Hf2STe3 (C2/m), +2% biaxial strain in the (100) plane by rev-vdW-DF2 -> DOS within ~0.4 eV of EF 0.236 states/eV per atom, total energy per atom referenced to zero strain 5.997 meV per atom, avg. in-plane stress (+ = tension) 1.656 GPa
CuCr₂Se₄ (Fd3̄m), -2.25% [111] uniaxial strain by PBEsol -> calculated band gap Eg 0.0 eV [measured: unstrained CuCr2Se4 (spinel, Fd-3m): band gap = 0 eV (metallic, no gap)]
In₃Ga₄P₆As (Cm), (100) biaxial strain, ε∥ = -2.25%, ε⊥ = 0 by PBEsol -> me* 0.09 m_e
BaSr₂Ca₃ (P4/mmm), (100) biaxial strain, ε∥ = +2%, ε⊥ = 0 by PBEsol -> calculated band gap Eg 0.0 eV
ScPtAuCu (Pmmm), +1.5% (001) biaxial strain by LDA -> DOS within ~0.2 eV of EF 0.675 states/eV per atom, mean Fermi speed 3.792 10⁵ m/s
In3BP4 (Amm2), on the lattice of Ga3BP4 by HSE06 -> calculated band gap Eg 0.8 eV
Sn3Ge2Si7 (P3m1), +1% biaxial strain in the (11-20) plane by r2SCAN+SOC -> calculated direct band gap 0.201 eV
C12F8N4S2 (C2/m) by PBE0 -> calculated band gap Eg 1.8 eV
Ir₁₂Co₂Ni (I4/m) by vdW-DF-cx -> magnetic moment per atom 0.1 μB/atom
ZnSb2O6 (P-31m) by PBEsol -> ρ 6.389 g/cm3, mean nearest-neighbor separation 2.023 Å, lattice parameter along the a axis 5.204 Å, c lattice constant 4.487 Å, ⟨d⟩ from the Zn site to its 6 NNs 2.166 Å [measured: a = 5.114, c = 4.568 Å (powder XRD); ZnSb2O6 (ordonezite, P42/mnm): density = 6.64 g/cm³]
monoclinic benzene (C₆H₆), P = 4 GPa by HSE06+D3 -> first-shell C bond distance (max.) 1.081 Å, volume change -20.24 %
BN (F4̄3m), [110], [001] shear strain component = +1.2% by HSE06+BSE -> median energy of optical excitations 11.39 eV